{"compound": "Ni3Bi2Te2", "space_group": "C2/m", "method": "PET-OMat-S (machine-learned potential)", "bulk modulus [GPa]": 74}
{"compound": "InAuAs2", "space_group": "C2/m", "system": "under biaxial strain of -1.6% in the (001) plane", "method": "r2SCAN", "volume [A^3/atom]": 22.1}
{"compound": "Ca2LuRuO6", "space_group": "C2/m", "method": "HSE06", "largest single-site spin moment (m_max) [Bohr magnetons]": 2.211}
{"compound": "SrPdCuZn", "space_group": "R3m", "method": "MACE-MPA-0 (machine-learned potential)", "lowest optical phonon frequency at Γ (imaginary shown as negative) [cm-1]": 65.53}
{"compound": "Ga4AlAs3Sb2", "space_group": "Imm2", "method": "HSE06", "maximum first-shell Sb–neighbour separation r_max [Å]": 2.615}
{"compound": "Ti4SnSiC2", "space_group": "P-6m2", "system": "+0.5% uniaxial deformation along [11-20]", "method": "r2SCAN", "average Poisson strain [%]": -0.111}
{"compound": "Co4N (tetracobalt nitride)", "space_group": "Pm-3m", "system": "under an applied pressure of 12 GPa", "method": "vdW-DF2", "reflectance at 589 nm [%]": 56.44, "refractive index at a wavelength of 589 nm": 2.574, "extinction coefficient at 589 nm": 3.296, "refractive index at a wavelength of 193 nm": 1.006, "extinction coefficient at 193 nm": 2.144}
{"compound": "CTe2 (carbon ditelluride)", "space_group": "Pbcn", "system": "under biaxial strain of -2.4% in the (001) plane", "method": "r2SCAN+D3(BJ)", "hole effective mass m_h* harmonically averaged over directions [m0]": 0.322, "strain-induced change in total energy [meV per atom]": 1.913, "mean biaxial stress (tension positive) [GPa]": -0.383}
{"compound": "SrTaNO2", "space_group": "Ima2", "system": "under biaxial strain of -1.5% in the (001) plane", "method": "HSE06", "calculated minimum direct band gap [eV]": 1.844, "strain-induced change in total energy [meV per atom]": 8.828, "mean biaxial stress (tension positive) [GPa]": -7.052, "measured": "unstrained SrTaNO2 (I4/mcm): band gap = 2.1 eV"}
{"compound": "carbon dioxide-III", "system": "under an applied pressure of 8 GPa", "method": "r2SCAN+D3(BJ)", "hole effective mass m_h* harmonically averaged over directions [m0]": 1.954}
{"compound": "orthorhombic cadmium stannate", "method": "PBEsol", "formation enthalpy [eV/atom]": -1.41}
{"compound": "V2Ta5", "space_group": "I4/mmm", "method": "r2SCAN", "calculated density [g cm⁻³]": 14.20, "avg. NN distance r_NN [Å]": 2.768, "cell length a [Å]": 3.230, "c lattice constant [Å]": 22.58, "average of the 13 shortest interatomic distances from the V site [Å]": 2.882}
{"compound": "WNbV2C3", "space_group": "R3m", "method": "MS-PBEl", "DOS near E_F (about ±0.2 eV) [states/eV per atom]": 0.521}
{"compound": "NbW3Ni4Ge4", "space_group": "Pm", "system": "under biaxial strain of -0.75% in the (001) plane", "method": "r2SCAN", "DOS near E_F (about ±0.4 eV) [states/eV per atom]": 0.433, "strain-induced change in total energy [meV per atom]": 1.595, "mean biaxial stress (tension positive) [GPa]": -2.565}
{"compound": "CaAl2Se2S2", "space_group": "P-4", "method": "HSE06", "electron band mass [m0]": 0.27}
{"compound": "LiLa2RuO6", "space_group": "C2/m", "system": "-3.6% equibiaxial strain in (001), other strain components zero", "method": "HLE16", "largest single-site spin moment (m_max) [Bohr magnetons]": 2.015, "measured": "unstrained LiLa2RuO6 (P21/c): ordered moment = 2.2 μB (powder, for Ru, neutron diffraction)"}
{"compound": "LiSr2AgP2", "space_group": "P-6m2", "system": "in the LiBa2AgP2 lattice", "method": "PBEsol", "avg. NN distance r_NN [Å]": 2.839, "average of the 12 shortest interatomic distances from the Sr site [Å]": 3.375}
{"compound": "WCo4Al3", "space_group": "I4/mmm", "method": "PET-OMat-S (machine-learned potential)", "formation enthalpy [eV/atom]": -0.41}
{"compound": "Hf3ZrS8", "space_group": "P2/m", "method": "rev-vdW-DF2", "energy relative to the R-3m ordering [meV per atom]": -0.073}
{"compound": "Si5Ge4Sn", "space_group": "Imm2", "method": "r2SCAN", "cell length a [Å]": 3.981, "lattice parameter b [Å]": 3.986, "c lattice constant [Å]": 28.27, "calculated density [g cm⁻³]": 4.070, "avg. NN distance r_NN [Å]": 2.421}
{"compound": "Ni7Ag2", "space_group": "P-62m", "method": "r2SCAN", "magnetic moment per atom [μB/atom]": 0.55}
{"compound": "La5Zn2Sn", "space_group": "I4/mcm", "method": "r2SCAN", "cell length a [Å]": 8.617, "c lattice constant [Å]": 13.26, "calculated density [g cm⁻³]": 6.369, "avg. NN distance r_NN [Å]": 3.201, "measured": "a = 8.328, c = 14.334 Å (293 K, diffraction)"}
{"compound": "MgZnLa2In2", "space_group": "Cmme", "method": "r2SCAN+SOC", "volume [A^3/atom]": 27.8}
{"compound": "GeAs4STe6", "space_group": "P-3m1", "system": "under biaxial strain of +0.5% in the (0001) plane", "method": "r2SCAN+rVV10", "strain-induced change in total energy [meV per atom]": 0.427, "mean biaxial stress (tension positive) [GPa]": 0.523}
{"compound": "YNi4B", "space_group": "P6/mmm", "system": "under biaxial strain of +0.5% in the (0001) plane", "method": "SevenNet-l3i5 (machine-learned potential)", "strain-induced change in total energy [meV per atom]": 0.506, "mean biaxial stress (tension positive) [GPa]": 1.296}
{"compound": "Zr2V4TaMoGe4", "space_group": "I4mm", "system": "on the lattice of Zr2Ti4TaMoGe4", "method": "PBEsol", "avg. NN distance r_NN [Å]": 2.635, "average of the 8 shortest interatomic distances from the V site [Å]": 2.601}
{"compound": "Hf2ZrSnS8", "space_group": "P-1", "system": "P-1-type ordering", "method": "SevenNet-l3i5+D3(BJ) (machine-learned potential)", "energy relative to the C2/m ordering [meV per atom]": 0.807}
{"compound": "WAs", "space_group": "Pnma", "system": "+1% biaxial strain in the (001) plane", "method": "HSE06", "volume [A^3/atom]": 16.2}
{"compound": "Sn2Ge3Se5", "space_group": "Immm", "system": "under biaxial strain of -1.5% in the (001) plane", "method": "vdW-DF2", "remark": "doubtful: the gap is so narrow that the bands may be crossed or inverted", "calculated minimum direct band gap [eV]": 0.116}
{"compound": "W2S2SeTe", "system": "2D form", "method": "PBEsol", "remark": "doubtful", "ionization potential [eV]": 5.46}
{"compound": "TaPdHg2", "space_group": "P4/mmm", "method": "r2SCAN", "calculated density [g cm⁻³]": 15.43, "avg. NN distance r_NN [Å]": 2.935, "cell length a [Å]": 4.151, "c lattice constant [Å]": 4.302, "average of the 12 shortest interatomic distances from the Ta site [Å]": 2.971}
{"compound": "SeTe", "space_group": "C2/m", "system": "under biaxial strain of -2% in the (001) plane", "method": "MN12-SX", "DOS near E_F (about ±0.2 eV) [states/eV per atom]": 0.196, "average Fermi velocity [10⁵ m/s]": 8.819}